Simulation summary

## IrCuC4 in Cmmm
DFT-PBEsol results
density of states within about 0.2 eV of the Fermi level: 0.487 states/eV per atom

## Rh2Co in C2/m
vdW-DF2 results
density of states within about 0.2 eV of the Fermi level: 1.537 states/eV per atom
spin polarisation near the Fermi level: 12.34 %
largest spin moment on one atom: 1.551 μB

## trigonal In6P3AsSb2 in No. 156
PET-MAD-S 1.6 (machine-learned potential) results
elastic constant C44: 22.79 GPa
Poisson's ratio (Hill average): 0.300
Vickers hardness (empirical estimate): 3.816 GPa
longitudinal speed of sound in a polycrystal: 4.102 km/s
transverse speed of sound in a polycrystal: 2.195 km/s
elastic Debye temperature: 237.5 K

## rhombohedral Al6SbAs5 in No. 146
PBEsol+D3(BJ) results
remark: doubtful: it includes the strain energy of another functional's geometry
formation energy: -0.29 eV/atom

## tetragonal Al4Rh2Fe in No. 139
DFT (r2SCAN) results
formation energy: -0.69 eV/atom

## tetragonal VZr2Si2 in No. 127
PET-OMat-S (machine-learned potential) results
lowest optical phonon at the zone centre (negative if imaginary): 95.43 cm⁻¹

## rhombohedral GaIn3BSb5 in No. 160, -1% strain applied along the [0001] axis
PET-MAD-S 1.6 (machine-learned potential) results
energy relative to the unstrained cell: 0.776 meV/atom
uniaxial stress, positive in tension: -0.836 GPa

## triclinic Ba4Ge2N4Br2ICl in No. 1
DFT-PBEsol results
formation energy: -1.17 eV/atom

## L12 zirconium trialuminide
DFT (r2SCAN) results
volume: 17.0 Å³/atom
lab value: ZrAl3 (I4/mmm): volume = 17.26 Å³/atom (diffraction)

## tetragonal AlSc4AgSe8 in No. 111, -1.2% strain applied along the [100] axis
DFT-PBEsol results
electron effective mass: 2.91 m_e

## Ga2AlP3 in Cm, -1% biaxial strain in the (010) plane
PBEsol+D3(BJ) results
remark: doubtful
electron effective mass: 0.29 m_e

## trigonal HgCdSTe in No. 156, under biaxial strain of +0.5% in the (11-20) plane
DFT (r2SCAN) results
strain normal to the (11-20) plane: -0.558 %

## CoAuAgSn2 in P3m1, spins ferromagnetic
DFT (r2SCAN) results
density of states within about 0.4 eV of the Fermi level: 0.391 states/eV per atom
spin polarisation near the Fermi level: -13.58 %
largest spin moment on one atom: 0.421 μB

## monoclinic Sn3SSeTe in No. 8
DFT-PBEsol results
bulk modulus: 49 GPa

## trigonal AgAlS2 (silver aluminum sulfide) in No. 156, +0.5% strain applied along the [11-20] axis
GLLB-SC results
calculated smallest direct gap: 3.222 eV
lab value: unstrained AgAlS2 (I-42d): band gap = 3.19 eV (single crystal, 300 K, thermoreflectance)

## tetragonal Zr2SrBaO6 in No. 123
DFT-PBEsol results
remark: doubtful
hole mass (harmonic mean over directions): 1.228 m_e

## rhombohedral SnCu4 in No. 166
DFT (LDA) results
volume: 13.8 Å³/atom

## trigonal Ti2SiWC4 in No. 156
DFT-PBEsol results
elastic constant C33: 347.0 GPa
elastic constant C44: 34.79 GPa
Poisson's ratio (Hill average): 0.362
longitudinal speed of sound in a polycrystal: 6.809 km/s
transverse speed of sound in a polycrystal: 3.164 km/s
elastic Debye temperature: 461.4 K

## wurtzite MgTe in P63mc
HSE06+BSE results
refractive index at 589 nm with excitons: 2.778

## rhombohedral CH6BF4N3 in No. 160, external pressure of 4 GPa
DFT (LDA) results
electron effective mass: 2.34 m_e

## HfMnTe4 in P-3m1
r2SCAN+rVV10 results
volume: 28.9 Å³/atom

## trigonal V5Nb in No. 164
rSCAN results
calculated band gap: 0.00 eV

## RuPtCuAl3 in Cmmm
DFT-PBEsol results
density of states within about 0.4 eV of the Fermi level: 0.311 states/eV per atom

## tetragonal Al2Ir2Fe2MnTi in No. 82
DFT-PBEsol results
density: 10.70 g/cm³
mean distance to the nearest neighbour: 2.522 Å
lattice constant a: 5.874 Å
lattice constant c: 11.75 Å

## Mo3S4Se2 in Cm, -1.5% biaxial strain in the (001) plane
r2SCAN+D3(BJ) results
calculated band gap: 0.93 eV

## TiNiCuAl in P-3m1
hybrid DFT (HSE06) results
volume: 13.5 Å³/atom

## Ca4ZnO5 in I4, +1.5% biaxial strain in the (001) plane, other dimensions held
hybrid DFT (HSE06) results
calculated smallest direct gap: 4.592 eV
energy relative to the unstrained cell: 4.874 meV/atom
mean in-plane stress, positive in tension: 4.110 GPa

## rhombohedral AuCN (gold(I) cyanide) in No. 160
r2SCAN+D3(BJ) results
elastic constant C44: -1.40 GPa

## tetragonal In2CuAsSe2 in No. 119
r2SCAN+SOC results
formation energy: -0.49 eV/atom

## tetragonal CaNiN (calcium nickel nitride) in No. 131
PET-OMat-S (machine-learned potential) results
bulk modulus: 110 GPa

## RaSnF6 in R-3
DFT (r2SCAN) results
elastic constant C33: 107.8 GPa
elastic constant C44: 14.72 GPa
Poisson's ratio (Hill average): 0.249
longitudinal speed of sound in a polycrystal: 3.446 km/s
transverse speed of sound in a polycrystal: 1.993 km/s
elastic Debye temperature: 264.8 K

## tetragonal Tl2Fe in No. 141
PET-OMat-S (machine-learned potential) results
formation energy: 0.54 eV/atom